ordered Sn0.5Si2Ge1.5C [Imm2] | LDA | density of states within about 0.2 eV of the Fermi level 0.136 states/eV per atom
indium monoselenide [C2/m], biaxial ε∥ = +0.75%, (100) plane | optB88-vdW (remark: doubtful: it relaxed to a cell whose proportions differ from the given one's by over 8%) | energy relative to the unstrained cell 0.411 meV/atom | mean in-plane stress, positive in tension 0.351 GPa
magnesium sulfide [R3m] | PBEsol | static dielectric constant 7; vs experiment: MgS (rock salt, Fm-3m): static permittivity 11
PbBrI [P21/m] | DSH | calculated smallest direct gap 3.851 eV
NbNiSi [P-62m] | PBEsol | formation energy -0.7 eV per atom
RaCaSe2 [R-3m] | HSE06 | calculated smallest direct gap 3.325 eV
LiBeP [P4/nmm], -0.75% [001] uniaxial strain | PBEsol+D3(BJ) | volume 12 Å³ per atom; vs experiment: unstrained LiBeP (P4/nmm): volume 13.15 Å³/atom (diffraction)
IrAsTe [Pmn21], -2% biaxial strain in the (100) plane | HSE06 | calculated smallest direct gap 2.042 eV | energy relative to the unstrained cell 16.14 meV/atom | mean in-plane stress, positive in tension -6.583 GPa
InGa4P2Bi3 [R3m] | HSE06 | density of states within about 0.2 eV of the Fermi level 0.041 states/eV per atom
CsBi2F7 [Cmmm], -0.75% [001] uniaxial strain | PET-MAD-S 1.6 (machine-learned potential) | volume 20 Å³ per atom
ordered W0.75Mo0.25 [Cmmm] | r2SCAN | electron-phonon coupling constant λ 0.294 | electrons' mean free path at 300 K 15.89 nm
MnInGaTe4 [I-4] | r2SCAN (remark: not the ground state) | elastic constant C33 42.00 GPa | elastic constant C44 20.81 GPa | largest spin moment on one atom 4.517 μB | Poisson's ratio (Hill average) 0.266 | longitudinal speed of sound in a polycrystal 3.057 km/s | transverse speed of sound in a polycrystal 1.726 km/s
Ni3AgN [Pm-3m], biaxial ε∥ = +1.5%, (001) plane | r2SCAN | volume 11 Å³ per atom
LaBiO2Se [P21/m], -3% [001] uniaxial strain | HSE06 | calculated band gap 3.2 eV
HgP2 [Pna21] | DD-PBE0+SOC | calculated smallest direct gap 1.751 eV
HfZrRh6 [P4/mmm] | PBEsol | formation energy -0.7 eV per atom
SrThBr6 [R-3], biaxial ε∥ = +1%, (0001) plane | B1WC | calculated band gap 5.5 eV
GaAl4As5 [I-4] | DD-PBE0 | calculated band gap 2.0 eV
TaNiSi [P-6m2] | PBEsol | calculated band gap 0.0 eV
arsenic triselenide [P-3m1] | HSE12s | calculated band gap 1.0 eV; vs experiment: As2Se3 (amorphous): optical gap 1.8 eV (300 K, optical absorption)
GaAl2As2Sb [Cm] | rev-vdW-DF2 | calculated band gap 0.7 eV
Sn4TiS4Se6 [P3m1], +2.25% biaxial (0001) strain at constant perpendicular cell length | vdW-DF3-opt1 | calculated band gap 0.2 eV
LaYAgZn [F-43m] | MS2 | volume 25 Å³ per atom
Ti2Fe3P2 [R3m] | r²SCAN-L | formation energy -0.6 eV per atom
Ti2Al [P63/mmc] | HSE06 | lowest optical phonon at the zone centre (negative if imaginary) 138.0 cm⁻¹
SrRu2GaAs [I4mm] | LDA | volume 18 Å³ per atom
LaCuSeTe [R-3m] | PBEsol | calculated smallest direct gap 0.509 eV
TiCu2Al [P4/mmm] | PET-OMAD-S (machine-learned potential) | volume 14 Å³ per atom; vs experiment: TiCu2Al (Fm-3m): volume 13.66 Å³/atom (diffraction)
MgBe2HgTe4 [P-42m] | r²SCAN+D3(BJ) (remark: doubtful: the cell and its end members may not have kept one structure) | energy of mixing from Be3HgTe4 and Mg3HgTe4 in the P-43m structure 16.68 meV/atom
In2Ga2N3As [Pmm2], biaxial ε∥ = +2.4%, (010) plane | PBEsol | lowest optical phonon at the zone centre (negative if imaginary) 59.65 cm⁻¹
ordered Y2In1.5Ga0.5Se [Pm], uniaxial [010] strain of +2.4%, laterally clamped | PBEsol (remark: without LO-TO splitting) | highest zone-center phonon 220 cm⁻¹
ScYN2 [Pmm2] | TASK (remark: doubtful) | electron effective mass 0.26 electron masses